DFT results

ordered Mg0.5Hg0.5Cl2, 2D form by PW91 → computed smallest direct gap 2.678 eV
ordered Ta0.5Nb0.5VO5 (Amm2), +2% biaxial strain in the (001) plane by LDA+U (remark: doubtful) → hole mass (harmonic mean over directions) 2.619 m_e
GeTe (Cmcm) by rev-vdW-DF2 → volume 27.8 Å³ per atom [observed: GeTe (Fm-3m): volume 27.27 Å³/atom (diffraction)]
CdZn4Se5 (I-4m2), +1.6% uniaxial strain along [110] by Stillinger-Weber (force field) → energy relative to the unstrained cell 1.189 meV/atom, uniaxial stress, positive in tension 1.014 GPa
Na2HCl (R-3m), +3% biaxial strain in the (0001) plane by revTPSS → volume 19.4 Å³ per atom
Hg4Cr2As3I3 (Pm), +1.5% biaxial strain in the (100) plane by PBEsol → volume 30.5 Å³ per atom
BaSrPt10 (P6/mmm), +1% biaxial strain in the (0001) plane by PBE → strain normal to the (0001) plane -0.764 %
ordered Ge0.375Si0.625 (Cm) by PET-OMat-S (machine-learned potential) → volume 21.5 Å³ per atom
ordered In0.25Ga0.625Al0.125N (P3m1), -0.8% biaxial strain in the (0001) plane by PBE → volume 12.5 Å³ per atom
Hg6S5Se (P3m1) by Stillinger-Weber (force field) → shear modulus (Hill average) 23.18 GPa, Young's modulus (Hill average) 62.18 GPa, elastic constant C11 98.22 GPa, elastic constant C12 51.57 GPa, elastic constant C13 46.58 GPa, elastic constant C33 102.7 GPa
ordered Si0.25Ge0.75C (P-43m) by r2SCAN+D3(BJ) → volume 11.4 Å³ per atom
ordered W0.5Mo0.5SeTe (P3m1), -2.4% uniaxial strain along [1-100], other dimensions held by PBE+D3(BJ) → mean distance to the nearest neighbour 2.582 Å, shortest distance from Te to its first shell of neighbours 2.692 Å, longest distance from Te to its first shell of neighbours 2.714 Å